{"formula": "CdCuOS", "sg": "P4/nmm", "case": "+0.75% biaxial strain in the (100) plane", "xc": "SevenNet-0 (machine-learned potential)", "remark": "without LO-TO splitting", "highest-frequency Γ mode without LO–TO splitting [cm⁻¹]": 519}
{"formula": "intermetallic MgY2Ag", "sg": "P4/mmm, No. 123", "xc": "HSE06", "density of states N(E) averaged over approximately EF ± 0.2 eV [states/eV per atom]": 0.655, "Fermi velocity averaged over the Fermi surface [10⁵ m/s]": 4.367}
{"formula": "intermetallic SrLa2Zn3", "sg": "P4/mmm, No. 123", "xc": "N12", "volume [Å³/atom]": 26.9}
{"formula": "intermetallic SrLaAuIn", "sg": "F-43m, No. 216", "xc": "PBEsol", "density of states N(E) averaged over approximately EF ± 0.2 eV [states/eV per atom]": 0.728, "Fermi velocity averaged over the Fermi surface [10⁵ m/s]": 4.361, "Hill-averaged shear modulus GH [GPa]": 17.41, "Young's modulus (Voigt–Reuss–Hill average) [GPa]": 46.88, "elastic stiffness c11 [GPa]": 64.86, "elastic stiffness c12 [GPa]": 44.01}
{"formula": "hexagonal WSi2", "sg": "P6222", "case": "-0.5% uniaxial strain along [1-100]", "measured": "unstrained WSi2 (I4/mmm): volume = 13.48 Å³/atom (diffraction)", "xc": "MACE-MPA-0 (machine-learned potential)", "volume [Å³/atom]": 13.4}
{"formula": "hafnium ruthenium boride (HfRu3B)", "sg": "Pm-3m, No. 221", "xc": "MACE-MPA-0 (machine-learned potential)", "longitudinal sound speed in the polycrystalline material [km/s]": 6.001, "S-wave velocity of the polycrystalline material [km/s]": 3.408, "Debye temperature (elastic) [K]": 468.8}
{"formula": "ordered Zn0.75Cd0.25", "sg": "R-3m, No. 166", "case": "on the lattice of Zn3In", "xc": "r2SCAN", "remark": "doubtful", "Fermi velocity averaged over the Fermi surface [10⁵ m/s]": 11.57}
{"formula": "intermetallic YScCu6", "sg": "P4/mmm, No. 123", "xc": "r2SCAN", "volume [Å³/atom]": 15.0}